{"compound": "Ga4PAs3", "space_group": "R3m", "system": "(11-20) surface, 10.1 Å film", "observed": "Ga4PAs3 (alloy, F-43m): band gap = 1.72 eV (film, photoluminescence)", "method": "GGA-PBEsol", "calculated bandgap [eV]": 0.88}
{"compound": "MgHgZnTe3", "space_group": "P3m1", "system": "neutral Hg-on-Zn antisite, 24-atom cell, from the pure elements", "method": "GGA-PBEsol", "defect formation enthalpy ΔH_f [eV]": 0.41}
{"compound": "hexagonal MoTiCS", "space_group": "P-6m2", "method": "GGA-PBE", "DOS near E_F (about ±0.4 eV) [states/eV per atom]": 0.497}
{"compound": "hexagonal WTaN2 (11-20)", "space_group": "P-6m2", "system": "7.3 Å film", "method": "PET-OMat-S (machine-learned potential)", "γ_surf [J m-2]": 2.03}
{"compound": "rhombohedral ZnCu3 (11-20)", "space_group": "R-3m", "system": "7.6 Å film", "method": "GGA-PBE", "work function φ [eV]": 4.26}
{"compound": "triclinic Al5PAs3Sb", "space_group": "P1", "system": "neutral vacant aluminum site (Va_Al) (next to 1 As, 2 P and 1 Sb), 30-atom cell", "method": "r²SCAN+D4", "calculated largest gap near E_F [eV]": 0.946, "calculated E_LUMO − E_HOMO [eV]": 0.000}
{"compound": "rhombohedral Bi3Se4", "space_group": "R-3m", "system": "free-standing 2D crystal, 1 layer", "method": "PBE+D3(BJ)", "formation energy [eV/atom]": -0.27}
{"compound": "HfNbCN", "space_group": "R3m", "method": "AM05", "DOS near E_F (about ±0.4 eV) [states/eV per atom]": 0.326}